We ran EAM (force field) on AlCuNi (space group F-43m) (remark: without LO-TO splitting) and found that its maximum zone-center phonon frequency (no LO-TO splitting) is 260 1/cm.
We ran PET-OMat-S (machine-learned potential) on MoW$_{6}$ (space group Fmmm) and found that its formation enthalpy is 0.00 eV/atom.
When Au$_{2}$InSb (space group P2$_{1}$/m) is calculated with DFT (PBE), the V/N is 23.1 Å³ per atom.
We ran DFT-LDA on Br$_{2}$Cl$_{2}$MgPb (space group Cm) and found that its V/N is 26.5 Å³ per atom.
When FeMn$_{3}$Ni$_{12}$ (space group P4/mmm) ((001) plane strained biaxially by +3%) is calculated with RPBE, the theoretical band gap is 0.00 eV.
When RhCu3 (space group R-3m) is calculated with DFT (PBE), the formation enthalpy is 0.03 eV/atom.
When orthorhombic PtSi (space group Pnma) is calculated with DFT-LDA, the electronic DOS in a window of about ±0.2 eV centered on the Fermi energy is 0.244 states/eV per atom.
We ran DFT-LDA on InSi (space group Fm-3m) and found that its formation enthalpy is 0.36 eV/atom.
When AlGa$_{2}$N$_{4}$Sc (space group P-42m) is calculated with GW (G0W0@PBEsol), the theoretical band gap is 3.69 eV.
When BN (space group P-6m2) is calculated with r2SCAN meta-GGA, the theoretical band gap is 4.94 eV. In the lab, BN (P-6m2) shows an optical gap of 6.04 eV (deep-UV cryogenic micro-photoluminescence of the exciton).
We ran DFT (PBEsol) on L12 InPt$_{3}$ (space group Pm-3m) and found that its V/N is 15.9 Å³ per atom. Measurements on it find a volume of 15.86 Å³/atom (diffraction).
When AlAs$_{2}$Bi$_{2}$Ga$_{3}$ (space group Pm) ((001) plane strained biaxially by -2%) is calculated with DFT (PBE), the maximum first-shell bond length around aluminum is 2.790 Å and the out-of-plane strain normal to (001) is 1.205 %.
We ran DFT (PBEsol) on Al$_{2}$GaInN$_{4}$ (space group Cm) (remark: without LO-TO splitting) and found that its maximum zone-center phonon frequency (no LO-TO splitting) is 718 1/cm.
When PbSeTeZn (space group P3m1) is calculated with MACE-MPA-0 (machine-learned potential), the V/N is 34.0 Å³ per atom.
When ordered Sn$_{0.5}$Si$_{0.5}$O$_{2}$ (space group P-3m1) (at the lattice parameters of TiSiO$_{4}$) is calculated with r2SCAN meta-GGA, the theoretical smallest direct gap is 3.038 eV.
We ran DFT-LDA on BaGaNi$_{2}$Si (space group I4mm) and found that its theoretical band gap is 0.00 eV.
When GePt (space group P2$_{1}$3) is calculated with SCAN (remark: doubtful: it includes the strain energy of another functional's geometry), the formation enthalpy is -0.38 eV/atom. In experiments on GePt (Pnma), the formation enthalpy is -90.79 kJ/mol (direct synthesis calorimetry).
When calcite-type InBO3 (space group R-3c) is calculated with AM05, the V/N is 10.7 Å³ per atom. In the lab, it shows a volume of 10.36 Å³/atom (296 K, diffraction).
When Al$_{3}$GaIn$_{2}$N$_{6}$ (space group Cm) (-1.6% axial strain in the [010] direction) is calculated with DFT (PBEsol), the V/N is 12.1 Å³ per atom.
We ran rev-vdW-DF2 on FeNbTe$_{4}$ (space group P2/m) and found that its density is 7.171 g/cm^3, its mean distance to the closest neighbouring atom is 2.649 Å, its unit-cell edge length a is 6.159 Å, its b lattice parameter is 3.656 Å, its c-axis lattice parameter is 6.779 Å and its lattice parameter β (conventional cell) is 90.59 deg.
When As$_{3}$Ga$_{2}$In$_{4}$N$_{3}$ (space group Cm) is calculated with PBE+D3(BJ), the electronic DOS in a window of about ±0.4 eV centered on the Fermi energy is 0.154 states/eV per atom.
We ran DFT (PBEsol) on Al$_{3}$AsGa$_{2}$N$_{4}$ (space group Imm2) and found that its theoretical band gap is 0.00 eV.
We ran DFT (PBEsol) on BaPbRu2O6 (space group P4/nbm) and found that its net spin moment is 0.28 μ_B/atom.
When NaO$_{3}$P (space group R3m) is calculated with HSE06@PBE, the theoretical smallest direct gap is 4.986 eV.
When OSn (space group Pmn2$_{1}$) is calculated with DFT-LDA (remark: doubtful: it relaxed to a cell whose proportions differ from the given one's by over 8%), the V/N is 16.7 Å³ per atom. In experiments on OSn (P4/nmm), the volume is 17.46 Å³/atom (diffraction).
When CsF$_{6}$HfRb (space group P3m1) (+3% axial strain in the [11-20] direction) is calculated with GW (G0W0@PBE), the theoretical smallest direct gap is 10.24 eV.
When GeO$_{8}$Si$_{2}$Sn (space group P3) is calculated with DFT (PBE), the V/N is 18.3 Å³ per atom.
When a 2D form of Se$_{2}$Ta is calculated with optB88-vdW, the workfunction is 5.54 eV.
We ran PBE+D3(BJ) on TlGaSeTe (space group P-6m2) and found that its formation enthalpy is -0.19 eV/atom.
We ran MACE-MPA-0 (machine-learned potential) on PbSnZn$_{2}$ (space group Pm) ((001) plane strained biaxially by -1%) (remark: doubtful) and found that its V/N is 22.9 Å³ per atom.
When NbS$_{7}$SeTa$_{3}$ (space group P3m1) (+3% equibiaxial strain in (0001), other strain components zero) is calculated with PBE+D3(BJ), the mean distance to the closest neighbouring atom is 2.502 Å, the shortest bond length from Se to its first coordination sphere is 2.612 Å and the maximum first-shell bond length around selenium is 2.612 Å.
We ran r2SCAN meta-GGA on Hf2ZrNbN4 (space group P2/m) (+2.4% biaxial strain in the (001) plane) and found that its electronic DOS in a window of about ±0.2 eV centered on the Fermi energy is 0.368 states/eV per atom.